compound  symmetry  case  measured  functional  remark  volume [Å³ per atom]
RhPd  I41/amd  +3% [001] uniaxial strain  -  PET-OMat-S (machine-learned potential)  -  14.8
ZrHfSnS6  P3m1  -  -  rev-vdW-DF2  -  22.5
Sr6Pt2Au  P-31m  -  -  PET-MAD-S 1.6 (machine-learned potential)  -  39.2
rhombohedral bismuth(III) selenide  -  +0.5% [11-20] uniaxial strain  unstrained Bi2Se3 (R-3m): volume = 28.38 Å³/atom (diffraction)  rev-vdW-DF2  -  29.0
IrSeBr  Pmmn  -  -  HSE06+D3(BJ)  -  22.1
CuInSeS  P-4  -  -  DFT-PBEsol  -  22.4
Ru3CuAl4  P2/m  -  -  DFT-PBEsol  -  13.4
Ir2HgGa  Fm-3m  -  -  vdW-DF-cx  -  15.7
Cu7Cd  Fm-3m  -  -  DFT-r2SCAN  -  12.5
BaCoO2  Cmme  -  BaCoO2 (P3121): volume = 16.62 Å³/atom (diffraction)  DFT-PBEsol  -  14.2
IrPtPd4Au2  I4/mmm  -  -  DFT-PBEsol  -  15.1
Ba2ScAuO6  Fm-3m  -  -  DFT-PBEsol  -  13.5
Ti2Co3Al  R-3m  -  -  DFT-r2SCAN  -  12.6
HgCd2S2Se  P3m1  -  -  Stillinger-Weber (force field)  -  25.9
Sr2MoO5  I4mm  -  -  DFT-PBEsol  -  16.1
CuHg2AlTe4  Pmn21  -  -  PET-OMAD-S+D3(BJ) (machine-learned potential)  -  29.4
In3NAs2  P3m1  at 3 GPa  -  DFT-r2SCAN  -  23.0
BaSbO3  C2/m  -  -  DFT-HSE06  -  15.2
Np2Pd2In  P4/mbm  -  -  DFT-PBEsol  not the ground state  21.2
Sr2ZrTaO6  Fm-3m  -  -  DFT-PBEsol  -  13.5
WCo4Rh4  Cm  -1% biaxial strain in the (100) plane  -  SevenNet-0 (machine-learned potential)  -  12.7
NaTlHg2Sb2  P-3m1  -  -  DFT-r2SCAN  -  29.8
Hg2Ge2PAs3  Pc  -  -  DFT-PBEsol  -  24.4
In2Sn7  P-31m  -  -  DFT-PBEsol  -  26.4
Nb2Ni  Fmmm  -  -  DFT-PBEsol  -  15.1
MAX-phase Ti2GaC  -  +1.2% [0001] uniaxial strain  -  DFT-PBEsol  -  13.5
Ag3BiSe4  P-43m  -  -  DFT-r2SCAN  -  28.3
In4Se5S3  Cm  Cm ordered phase, 52% dissimilar pairs  -  MACE-MPA-0+D3(BJ) (machine-learned potential)  -  24.5
W5Mo7  P2/m  +2% (001) biaxial strain  -  DFT-PBEsol  -  15.9
WNiAl  Cmmm  -  -  SG4  -  13.4
Ba2TiSnO6  P4/mmm  P4/mmm ordered phase, 67% dissimilar pairs  -  DFT-HSE06  -  13.3
Mo4C3  R-3m  -  -  MACE-MPA-0 (machine-learned potential)  -  11.3